Crystal & Space group & observed & Theory & Result \\
\hline
TiRh3 & Pm-3m & volume = 13.96 Å³/atom (diffraction) & r2SCAN & volume 13.9 Å³ per atom \\
BaSn5 & P6/mmm & - & LAK & energy of formation -0.12 eV per atom \\
CeRu4P12 & Im-3 & - & r2SCAN+D4 & energy of formation -0.80 eV per atom \\
Bi$_{4}$Pd$_{3}$Ce$_{3}$ & I$\bar{4}$3d, No. 220 & - & r2SCAN & energy of formation -0.89 eV per atom \\